Computed values

* Rb2Hg2PdBr8 [C2/m]: r²SCAN+rVV10 Pugh ratio (K/G) 2.12, compressional wave velocity 2.24 km s⁻¹, transverse elastic wave velocity vt 1.21 km s⁻¹, average elastic wave velocity vm 1.35 km s⁻¹, ΘD 127 K, minimum lattice thermal conductivity κ_min 0.26 W m-1 K-1
* Fe2V2O7 [C2/m]: r²SCAN+U shifted to the HSE06 gap calculated excess of the optical onset over the energy gap 0.17 eV, E_onset (direct absorption, α = 10/μm) 2.70 eV, coefficient of direct absorption for 589 nm light 0.65 per μm, theoretical maximum power conversion efficiency of a 0.5 μm thick solar cell from direct absorption 24.3 %
* Ag2HgBr3Cl [Cm]: r²SCAN+rVV10 me* (17° from [10−1]) 0.26 m0, me* (24° from [101]) 0.35 m0, me*[010] 0.37 m0
* CsKPtP2 [Cmcm]: r²SCAN+rVV10 shifted to the HSE06 gap RI at 589 nm (along a) 2.84, real part of the refractive index for E ∥ b at 589 nm 3.42, index of refraction for c-polarized light (589 nm) 4.66
* SrNiN [Pnma]: DFT-r2SCAN C11 119 GPa, C12 47.4 GPa, C13 59.2 GPa, C22 121 GPa, C23 56.1 GPa, C33 113 GPa
* KYZnSe3 [Cmcm]: r²SCAN+rVV10 main component Vzz of the EFG tensor at K 0.077 ×10²¹ V/m², asymmetry parameter of the electric field gradient at K 0.23, modulus of the potassium nuclear quadrupole coupling e²Qq/h 0.112 MHz, highest ν_NQR(K) 0.057 MHz, main component Vzz of the EFG tensor at Y 4.05 ×10²¹ V/m², asymmetry parameter of the electric field gradient at Y 0.12
* manganosite (manganous oxide): r²SCAN+U shifted to the HSE06 gap static refractive index n(0) 2.08, ε_inf 4.34, n at 589 nm 2.14, Abbe number Vd 26, E_onset (direct absorption, α = 1/μm) 3.70 eV, calculated excess of the optical onset over the energy gap 0.79 eV [experiment: refractive index 2.16 (manganosite, red light), electronic permittivity 4.95 (experimental column of Table I)]
* RaTeO3 [P21/m]: DFT-HSE06 calculated E_gap 4.07 eV
* HfTi2Mo [P4/mmm]: DFT-r2SCAN Hf 5d partial density of states at the Fermi level per eV per Hf atom 1.44, Ti 3d partial density of states at the Fermi level per eV per Ti atom 1.32, Mo 4d partial density of states at the Fermi level per eV per Mo atom 1.18
* NaFeZr2F11 [C2/m]: r²SCAN+U electron effective mass m* 7.20 m0
* Na2PbV2O7 [R32]: DFT-r2SCAN average QTAIM charge of Na 0.90 e, average QTAIM charge of Pb 1.52 e, average QTAIM charge of V 2.25 e, average QTAIM charge of O -1.12 e
* LiAlAs2O7 [C2]: DFT-r2SCAN mean Bader atomic volume of lithium 3.3 Å³, mean Bader atomic volume of aluminum 3.2 Å³, mean Bader atomic volume of arsenic 7.1 Å³, mean Bader atomic volume of oxygen 14.0 Å³